First-principles data

SrY$_5$As$_4$ (space group No. 166); r2SCAN meta-GGA; formation energy: -1.4 eV per atom
ThIrSn (space group No. 189), element: Sn; PBEsol, harmonic; lowest optical phonon at Γ (negative if imaginary) by PBEsol: 76 cm⁻¹; highest phonon at Γ without the LO shift by PBEsol: 185 cm⁻¹; lowest phonon among the waves that double the cell (negative if imaginary) by PBEsol: 52 cm⁻¹; most imaginary phonon (negative, or 0 if there is none) by PBEsol: 0 cm⁻¹; top of the phonon spectrum by PBEsol: 193 cm⁻¹; mean phonon frequency by PBEsol: 112 cm⁻¹
PbHg$_2$S$_2$Br$_2$ (space group No. 24); r²SCAN+rVV10; volume: 30 Å³ per atom
Na$_2$Sr$_2$PbO$_5$ (space group No. 12); a learned potential, quasi-harmonic to first order, on a structure that the potential relaxed and DFT didn't; mean linear thermal expansion at 300 K by a learned potential: 14.9 10⁻⁶/K; mean linear thermal expansion from 300 to 1000 K by a learned potential: 16.2 10⁻⁶/K; mean Grüneisen parameter at 300 K by a learned potential: 1.29; thermal pressure coefficient at 300 K by a learned potential: 3.12 MPa/K
Ca(SCN)2 (space group Pnnm); r2SCAN meta-GGA; magnetic moment: 0.0 μB per atom
KCuAl$_2$SeS$_3$ (space group No. 40); r²SCAN+rVV10; density-of-states mass of the electrons: 0.31 mₑ; electron mass in the lightest direction: 0.28 mₑ; electron mass in the heaviest direction: 0.36 mₑ; electrons' distance to the next band at their edge: 0.40 eV; density-of-states mass of the holes: 2.50 mₑ; hole mass in the lightest direction: 0.32 mₑ
holmium copper bromide HoCu₃Br₆ (space group #146); r2SCAN meta-GGA; static dielectric constant: 7
SnSe2 (space group P42/nmc); r²SCAN+rVV10 with independent particles and r²SCAN+rVV10's gap; electronic permittivity by independent particles: 8.50; spread of the onset of absorption between polarisations: 0.58 eV; vs observed: SnSe2 (P-3m1): electronic permittivity 9.4 (along c, infrared reflectivity)
fcc MoH; GGA-PBEsol; logarithmic mean energy of the phonons that couple: 20.9 meV; London penetration depth without defects: 33 nm; coherence length without defects: 48 nm; spread of the superconducting gap over the Fermi surface: 32 %; product of λ and the phonons' mean square energy: 976 meV²
TiGe$_2$O$_6$ (space group No. 146); r²SCAN+rVV10; magnetic moment: 0.0 μB per atom
La$_2$O$_2$Te (space group No. 139); DD-r²SCANH with spin-orbit coupling; calculated band gap: 3.1 eV
LiCa$_2$NiN$_2$ (space group No. 47); r2SCAN meta-GGA; energy above competing phases: -6 meV/atom; states at Fermi level: 0.21 per eV per atom
Nb$_2$BAs (space group No. 194); PBEsol with the coupling to phonons; Sommerfeld coefficient γ: 3.73 mJ/(mol K²)
Sr$_2$LaNbO$_6$ (space group No. 4); HSE06 hybrid DFT; calculated least direct gap: 5.33 eV
Li$_3$NbO$_4$ (space group No. 31); PBE0; formation energy: -2.5 eV per atom
ZrSe$_2$ (space group No. 164); HSE06+D3; calculated band gap: 0.6 eV; vs observed: band gap 1.18 eV
Zn$_2$F$_5$ (space group No. 65); GGA-PBEsol; magnetic moment: 0.0 μB per atom
K2NiP2 (space group Cmcm), gap: HSE06, wavelength: 589, thickness: 500; r²SCAN+rVV10; calculated Kane energy of the transition across the least direct gap: 0.00 eV
CaMoB$_4$ (space group No. 65); r2SCAN meta-GGA (remark: the magnetic order is undecided); largest atomic moment: 0.17 μB; magnetisation: 0.00 T; size of the spin polarisation at Fermi level: 0.0 %; lead of parallel spins over the best other order: -2.2 meV per magnetic atom
CuMgF$_5$ (space group No. 15); r2SCAN meta-GGA; density: 3.50 g/cm³; energy above competing phases: 107 meV/atom; cohesive energy: 3.91 eV/atom
Ba$_4$ThTi$_3$O$_{12}$ (space group No. 160), window: 120 400; GGA-PBEsol (remark: with a line 94% as strong at 255 cm⁻¹); strongest Raman line between 120 and 400 cm⁻¹: 332 cm⁻¹
K$_2$AgNbO$_4$ (space group No. 38); r²SCAN+rVV10; density: 4.47 g/cm³; energy above competing phases: 33 meV/atom; cohesive energy: 5.00 eV/atom
Cs2Cd(SeO3)2 (space group R-3m); r2SCAN meta-GGA; formation energy: -1.4 eV per atom
Cu$_2$As$_3$P (space group No. 2); r2SCAN meta-GGA; density: 5.70 g/cm³; cohesive energy: 3.33 eV/atom